formula & space group & case & measured & method & remark & result \\
\hline
W$_{2}$Mo$_{3}$Si$_{3}$ & Ibam & - & - & r2SCAN & - & lattice parameter a 9.634 Å; lattice parameter b 9.650 Å; cell parameter along the c axis 4.897 Å \\
In2GaP3 & Imm2 & (100) surface, 6.0 Å film & - & HSE06@PBE & - & theoretical lowest direct band-gap energy E$_{dir}$ 1.612 eV \\
GeSb$_{2}$Se$_{2}$Te$_{2}$ & R3m & atomically thin sheet, 2L & - & rev-vdW-DF2 & doubtful: the k-mesh, or the interpolation on it, may be too coarse & vacuum work function 4.33 eV \\
CdPtF$_{6}$ & R$\bar{3}$ & In dopant on a Cd site (In$_{\mathrm{Cd}}$), 1/4 substitution & - & PBEsol & - & lattice parameter a 5.209 Å; cell parameter along the c axis 14.52 Å; average of the 6 shortest interatomic distances from the doping site 2.116 Å; relative change in mean atomic volume 1.545 % \\
elemental selenium & C2 & - & Se (grey (trigonal), P3121): band gap = 1.8 eV & r2SCAN & - & theoretical electronic band gap 1.27 eV \\
Na$_{3}$AlP$_{2}$ & C2/c & neutral Na-site vacancy (V$_{\mathrm{Na}}$) (6-fold site), periodic cell with 24 atoms & - & PBEsol & - & greatest distance moved by any host atom 0.445 Å \\
TiSn$_{2}$SiO$_{8}$ & P3m1 & - & - & PBE+U & doubtful: the cell and its end members may not have kept one structure & enthalpy of mixing ΔH$_{mix}$ from the P3m1 end members TiSi$_{3}$O$_{8}$ and TiSn$_{3}$O$_{8}$ 18.63 meV/atom \\
α-quartz silicon dioxide & P3$_{2}$21 & - & volume = 12.62 Å³/atom (diffraction) & rigid-ion Morse (force field) & - & V/N 12.7 Å^3/atom \\
In$_{6}$Al$_{4}$As$_{8}$SbP & P1 & - & - & PET-MAD-S 1.6 (machine-learned potential) & - & formation energy per atom -0.43 eV per atom \\
FeMn (101) surface & P4/mmm & 4.0-Å-thick slab & - & MEAM (force field) & - & surface energy γ 1.64 J/m² \\
LiBiCl$_{2}$Br$_{2}$ & Cmmm & atomically thin sheet, 2L & - & PBE0@PBE & - & theoretical electronic band gap 4.38 eV \\
chalcopyrite silver aluminium telluride & - & - & - & MS2 & doubtful: it includes the strain energy of another functional's geometry & formation energy per atom -0.35 eV per atom \\
hcp hafnium metal (10$\bar{1}$0) surface & P6$_{3}$/mmc & 5.5-Å-thick slab & - & PBEsol & - & nearest-neighbor distance averaged over all atoms 2.974 Å; extent of the slab's atomic coordinates along the surface normal 3.350 Å; shortest interatomic distance 2.974 Å \\
lautite (CuAsS) & Pnma & (100) face, 5.6-Å-thick slab & - & LDA & - & IP 4.82 eV \\
germanium (001) surface & - & H-terminated 17.3 Å slab & - & LAK & - & electron affinity χ 3.63 eV \\
Sr2PbO4-type cadmium orthostannate (010) surface & - & 10.1-Å-thick slab & - & PBE+D3 & - & theoretical lowest direct band-gap energy E$_{dir}$ 0.660 eV \\
TiMoTe4 & Pmn21 & sheet, 2 layers & - & r2SCAN+D3(BJ) & - & mean density of states in a window of roughly ±0.2 eV centred on E$_{F}$ 0.602 states/eV per atom \\
Mg2ZnCl6 & C2/m & - & - & HSE06@PBE & - & theoretical lowest direct band-gap energy E$_{dir}$ 6.052 eV \\
Pb$_{4}$S$_{2}$SeTe (11$\bar{2}$0) surface & R3m & 11.0-Å-thick slab & - & BLYP & - & IP 4.28 eV \\
GeSi2 & C2/m & (100) surface, 11.8 Å film, hydrogen-capped & - & HSE06@PBE & - & IP 4.91 eV \\
ordered Ga$_{0.4}$Al$_{0.6}$Sb & R3m & neutral Sb-site vacancy (V$_{\mathrm{Sb}}$) (site 1 of 5), 30-site supercell, all Δμ = 0 relative to the elemental phases & - & PBE & doubtful & energy of formation 2.60 eV \\
Be2Zn4S3Se3 & Cm & - & - & PBEsol & - & average distance d$_{avg}$ from S to the 4 nearest atoms 2.250 Å \\
Ga$_{3}$P$_{2}$As & Cm & S dopant on an As site (S$_{\mathrm{As}}$) (site 2 of 2), 1/6 substitution & - & revPBE+D3(BJ) & - & theoretical largest energy gap near the Fermi level 1.219 eV; theoretical electronic gap between occupied and empty levels 0.000 eV \\
titanium monosilicide (010) surface & Cmmm & 10.3-Å-thick slab & - & PBE & doubtful: it includes the strain energy of another functional's geometry & surface energy γ 1.10 J/m² \\
HfTa$_{2}$Nb$_{3}$N$_{6}$ & Pm & neutral interstitial C atom (C$_{\mathrm{i}}$), 24-site supercell, all Δμ = 0 relative to the elemental phases & - & r2SCAN & - & energy of formation 4.62 eV \\
TaTiC$_{2}$ & P4/mmm & - & - & AM05 & - & mean density of states in a window of roughly ±0.2 eV centred on E$_{F}$ 0.290 states/eV per atom; mean Fermi velocity ⟨v$_{F}$⟩ 7.094 10⁵ m/s \\
Ga$_{2}$AlSb$_{3}$ (010) surface & Imm2 & 19.5-Å-thick slab & - & PBE & doubtful: it includes the strain energy of another functional's geometry & surface energy γ 0.46 J/m² \\
ordered Ge$_{0.5}$Si$_{0.5}$O$_{2}$ & C222$_{1}$ & - & - & PBEsol & - & lattice parameter a 7.075 Å; lattice parameter b 7.080 Å; cell parameter along the c axis 7.014 Å; volumetric mass density 3.114 g cm⁻³; nearest-neighbor distance averaged over all atoms 1.649 Å; average distance d$_{avg}$ from Ge to the 4 nearest atoms 1.742 Å \\
CoPd & Pmmn & - & - & PBEsol & - & lattice parameter a 2.637 Å; lattice parameter b 3.545 Å; cell parameter along the c axis 5.425 Å; volumetric mass density 10.83 g cm⁻³; nearest-neighbor distance averaged over all atoms 2.499 Å; shortest interatomic distance 2.488 Å \\
Nb$_{3}$W$_{3}$C$_{5}$ & Cm & - & - & vdW-DF-cx & - & mean density of states in a window of roughly ±0.4 eV centred on E$_{F}$ 0.411 states/eV per atom \\
hafnium dioxide & - & (001) surface slab, approximately 13 Å thick & - & PBE & - & theoretical lowest direct band-gap energy E$_{dir}$ 3.676 eV \\
Ti2NbTaAl8 & Cm & - & - & PBEsol & - & formation energy per atom -0.37 eV per atom \\